DFT results

## Al2Ga3N3O3 (Pmm2)
r²SCAN50 results
volume: 11.6 Å³/atom

## Pb5C4Ge (I-4m2), +1% biaxial strain in the (001) plane
r2SCAN results
volume: 21.4 Å³/atom

## Be3ZnS3Te (R3m)
PET-MAD-S 1.6 (machine-learned potential) results
volume: 17.5 Å³/atom

## ordered InP0.5Sb0.5 (C2/m)
LDA results
volume: 23.4 Å³/atom

## ZnAl4Sb4S (R3m)
PBEsol results
volume: 27.3 Å³/atom

## CuAu-I-type MnPd
OFR2 results
remark: not the ground state
volume: 14.6 Å³/atom
measured: volume = 14.84 Å³/atom (diffraction)

## Ta5Rh (Cmmm)
HISS results
volume: 17.1 Å³/atom

## Fr2Cd2BrCl5 (Amm2)
PBEsol results
volume: 31.1 Å³/atom

## BaCa2ZnO4 (Cmmm)
PBEsol results
volume: 14.1 Å³/atom

## AgNaSn2I6 (R3)
SevenNet-0 (machine-learned potential) results
volume: 40.6 Å³/atom

## Ba3Sc4O9 (R-3), +4.5% isotropic strain within the (11-20) plane
r2SCAN results
volume: 15.4 Å³/atom

## ordered InAs0.25P0.25Sb0.5 (I-4)
r2SCAN results
volume: 30.9 Å³/atom

## In2Te (Cmcm), +1% isotropic strain within the (100) plane
HISS+SOC results
volume: 31.1 Å³/atom

## SrMg2P2 (P-3m1), under uniaxial strain of +1.6% in the [0001] direction
LDA results
volume: 22.5 Å³/atom

## AlNb2W3 (P4/mmm)
HSE06 results
volume: 16.3 Å³/atom

## InGa2Sb3 (Cmc21)
PET-MAD-S 1.6 (machine-learned potential) results
volume: 30.9 Å³/atom

## ordered SnS0.2Se0.4Te0.4 (I4mm)
rev-vdW-DF2 results
volume: 29.1 Å³/atom

## perovskite potassium tantalate, under uniaxial strain of -2.4% in the [001] direction
vdW-DF-C09 results
volume: 12.5 Å³/atom
measured: unstrained KTaO3 (Pm-3m): volume = 12.69 Å³/atom (298 K, diffraction)

## BaCa2SeO6 (R-3), +2% isotropic strain within the (0001) plane
HSE06 results
volume: 14.6 Å³/atom

## K2NaIrF6 (Fm-3m)
PET-MAD-S 1.6 (machine-learned potential) results
volume: 14.7 Å³/atom

## palladium selenate (C2/c)
PBEsol results
volume: 15.8 Å³/atom

## CaO4Br2 (Ccce)
r²SCAN+D3(BJ) results
volume: 15.5 Å³/atom

## NiZnGa (Imma)
PBEsol results
volume: 14.6 Å³/atom

## Pb4CdTe2Se3 (Cm)
GFN1-xTB (tight binding) results
volume: 27.6 Å³/atom